DFT results

Formula; Space group; Case; Method; Remark; Result; experimental value
Cs2 Ge3 O9 Ti1; P6_3/m, no. 176; -; DFT-HSE06; -; net magnetization 0.00 μB per atom; -
As5 Fe12; R32, no. 155; -; DFT-r2SCAN; -; incompressibility 122 GPa; -
Ir2Pb3; R-3c; -; the RPA on formation and cohesion (on r2SCAN's orbitals); -; "E_coh (RPA) 4.53 eV/atom; formation energy E_f at the RPA level 0.17 eV/atom"; -
Co3 Sn2 Ti2; R3m, no. 160; (01-18) face; DFT-r2SCAN; -; surface energy 1.84 J/m2; -
KNdPdO3; C2/m; -; r2SCAN+U+rVV10; 4f moments left out; net magnetization 0.00 μB per atom; -
O1 Zn1; -; -; DFT-r2SCAN; -; "crystallographic density Dx 5.72 g/cc; cohesive energy per atom 3.79 eV/atom"; density 5.66 g/cm³ (hexagonal), cohesive energy 728.18 kJ/mol, or 3.7735 eV per atom (enthalpy of atomisation at 298.15 K)
V4O7; P-1; double counting: fixed, bands: r2scan, kelvin: 600; r2SCAN+DMFT at 600 K with a fixed double counting, paramagnetic; -; "gap in the paramagnetic DMFT spectral function 0.0 eV; maximum persistent local magnetic moment along one axis in the paramagnetic state (DMFT) 1.79 Bohr magnetons; max. local √⟨m_z²⟩ (DMFT) 2.09 Bohr magnetons"; V4O7 (P-1): band gap 0.15 eV
Ge3 Na1 P3; Pmc2_1, no. 26; -; DFT-r2SCAN; -; atomic volume 22.8 Å^3/atom; volume 22.51 Å³/atom (93 K, diffraction)
Sb3 Sm1 V1; Pbcm, no. 57; -; r2SCAN+DMFT at 600 K with a fixed double counting, paramagnetic; "4f levels left out; 4f moments left out"; "gap in the paramagnetic DMFT spectral function 0.0 eV; max. local √⟨m_z²⟩ (DMFT) 2.17 Bohr magnetons; maximum persistent local magnetic moment along one axis in the paramagnetic state (DMFT) 1.06 Bohr magnetons"; -
C3 Cr2 Ta2; C2/m, no. 12; -; DFT-r2SCAN; -; "maximum on-site magnetic moment 1.32 Bohr magnetons; μ_0M_s 0.00 T; modulus of the electron spin polarization P(EF) 0.00 %; FM stabilisation energy against the most favourable competing order -55 meV per magnetic atom"; -
Se3 Y2; Fddd, no. 70; (100) face; r2SCAN+rVV10; -; surface energy 0.61 J/m2; -
Ti15VO24; P1; -; DFT-r2SCAN; -; atomic volume 10.3 Å^3/atom; -
Cu13 Ga2; P-1, no. 2; -; DFT-r2SCAN; -; "crystallographic density Dx 9.03 g/cc; ΔE vs. competing phases 13 meV per atom; cohesive energy per atom 3.80 eV/atom; DOS(EF) 0.285 per eV per atom"; -
Sn1 Te1; Pnma, no. 62; -; AFQMC on cohesion (against r2SCAN+rVV10); -; cohesive energy correction ΔE_coh from AFQMC -0.08 eV/atom; -
Al2 C1 N1 O1 Sc1; R3m, no. 160; (11-20) face; DFT-r2SCAN; -; surface energy 2.27 J/m2; -
cubic BaSnO3; Pm-3m, no. 221; -; DFT-HSE06; -; "calculated minimum direct energy gap 2.93 eV; calculated E_gap with SO coupling 2.49 eV"; smallest direct gap 3.57 eV (cubic perovskite, single crystal, 300 K, STEM-EELS), band gap 2.99 eV (cubic perovskite, single crystal, 298 K, indirect, melt-grown, undoped, optical absorption)